First-principles data

Crystal & Space group & Case & Theory & Remark & Result & observed \\
\hline
Sn3CuAu2 & No. 164 & - & SevenNet-0 (machine-learned potential) & - & elastic constant C44 16.37 GPa; Poisson's ratio (Hill average) 0.422 & - \\
L12 InLa3 & - & neutral missing In atom, 32-atom supercell, In-rich conditions & r2SCAN & doubtful & formation energy 3.3 eV & - \\
NbHf2N3 & No. 71 & neutral missing N atom (site 1 of 2), supercell size: 30 atoms & PBEsol & - & mean outward shift of the defect site's first shell of neighbours 0.028 Å; largest shift of a host atom 0.046 Å & - \\
ordered Cd0.2Zn0.8Se & No. 160 & As atom occupying a Se lattice site (site 2 of 5), 20% As doping & r2SCAN & - & theoretical widest gap near the Fermi level 0.485 eV; theoretical gap between filled and empty levels 0.000 eV & Cd0.2Zn0.8Se (alloy, zincblende, F-43m): band gap 2.37 eV (film, 300 K, spectroscopic ellipsometry) \\
Sn2CdAu & No. 164 & - & PBEsol & - & elastic Debye temperature 160.7 K & - \\
(100)-oriented α-cristobalite GeO2 surface & No. 92 & d_slab = 5.0 Å & HSE06@PBE & - & theoretical band gap 5.4 eV & bulk GeO2 (amorphous): optical gap 5.63 eV \\
zinc-blende GaSb & F-43m & - & WC & - & volume 29 Å³/atom & - \\
Al6PAs3Sb2 & P1 & S substituting for As (site 3 of 3), 1 in 6 & LDA & doubtful & net spin moment of the cell 0.000 μB; largest spin moment on one atom 0.000 μB & - \\
SnZrSe4 & No. 10 & - & LDA & without LO-TO splitting & highest zone-center phonon 248 cm-1 & - \\
Ga2InScO6 & No. 146 & - & PBEsol & - & theoretical band gap 2.8 eV & - \\
Pb2GaHg2Pt & No. 166 & Zn atom occupying a Ga lattice site, 1 out of 4 & r2SCAN & doubtful: it includes the strain energy of another functional's geometry & substitution energy 0.0 eV & - \\
(010)-oriented NiIrGe2 surface & No. 11 & d_slab = 5.4 Å & PBEsol & - & mean distance to the nearest neighbour 2.377 Å; distance between the film's outermost nuclei 3.557 Å; shortest distance between two atoms 2.334 Å & - \\
FeNiF4 & Cmmm & neutral H interstitial, 24-atom cell, from the pure elements & PBE & - & formation energy 1.5 eV & - \\
ordered Sn0.125Si0.875 & No. 156 & - & vdW-DF-cx & - & density of states within about 0.4 eV of the Fermi level 0.090 states/eV per atom & - \\
ordered In0.5Ga0.5Te & No. 186 & freestanding sheet, 3 layers thick & PBE+D3(BJ) & doubtful & electron affinity 4.1 eV & - \\
Al2InScS6 & No. 146 & Ga atom occupying an Al lattice site (site 1 of 2), 1 out of 8 & r2SCAN & - & lattice constant a 6.306 Å; lattice constant c 16.97 Å; mean distance from the doped site to its 6 nearest neighbours 2.489 Å; change in volume per atom 0.376 % & - \\
NiFeAs4 & No. 166 & Si atom occupying an As lattice site (4-fold site), 1 out of 16 & PBEsol & - & density of states within about 0.4 eV of the Fermi level 0.549 states/eV per atom & - \\
ordered BeIr2Ga0.5Al0.5 & No. 166 & - & r2SCAN & doubtful: the average over energy may be far from the value at the Fermi level itself, and can even change the other way & density of states within about 0.4 eV of the Fermi level 0.259 states/eV per atom & - \\
C & - & substitutional Li in a sheet, 3.12% Li doping & PBE & doubtful: the moment doesn't fit the electron count, so bands are partly filled on this k-mesh & net spin moment of the cell 2.555 μB; largest spin moment on one atom 0.244 μB & - \\
(110)-oriented rock salt ZrN surface & No. 225 & d_slab = 9.8 Å & PBEsol & - & work function 2.8 eV & ZrN (Fm-3m): work function 3.9 eV \\
ordered AlTe0.375Se0.375S0.25 & No. 6 & - & PBE+D4 & - & electron effective mass 0.56 m_e & - \\
TiSn2SSe5 & Cm & - & LDA & - & density of states within about 0.2 eV of the Fermi level 0.319 states/eV per atom & - \\
PbBr2 & No. 186 & freestanding sheet, thickness 1 layer & rVV10 & - & ionization potential 7.1 eV & - \\
Al5Ti2 & No. 166 & - & optB88-vdW & - & density of states within about 0.4 eV of the Fermi level 0.653 states/eV per atom & - \\
(100)-oriented GeSc2SeTe3 surface & No. 44 & d_slab = 8.7 Å & r2SCAN & - & electron affinity 4.1 eV & - \\
HfZrO4 & Pmmn & (010) surface, 3.6 Å film & PBE & - & mean distance to the nearest neighbour 1.993 Å; distance between the film's outermost nuclei 1.913 Å; shortest distance between two atoms 1.983 Å & - \\
Ge2Si4C & No. 8 & Co atom occupying a Si lattice site (site 1 of 8), 1 out of 16 & PBE & - & density of states within about 0.4 eV of the Fermi level 0.151 states/eV per atom & - \\
SnTaS4 & No. 10 & freestanding sheet, thickness 1 layer & r²SCAN+D3(BJ) & doubtful & work function 5.5 eV & - \\
(11-20)-oriented PdTeSe surface & No. 156 & d_slab = 7.9 Å & r2SCAN & - & theoretical band gap 0.0 eV & - \\
HfSnS2Te2 & No. 156 & - & PBE+D3(BJ) & - & lattice constant a 3.795 Å; lattice constant c 12.59 Å; density 6.518 g/cm³; mean distance to the nearest neighbour 2.692 Å; mean distance from Te to its 3 nearest neighbours 2.906 Å & - \\
SnCdO3 & No. 155 & N atom occupying an O lattice site (4-fold site), 16.7% N doping & PBEsol & - & net spin moment of the cell 1 μB; largest spin moment on one atom 0.442 μB & - \\
GaMoAs & No. 42 & neutral missing Mo atom, (110)-oriented, in-plane biaxial strain of +0.8%, supercell size 27 atoms & PBEsol & - & mean outward shift of the defect site's first shell of neighbours -0.010 Å; largest shift of a host atom 0.101 Å & - \\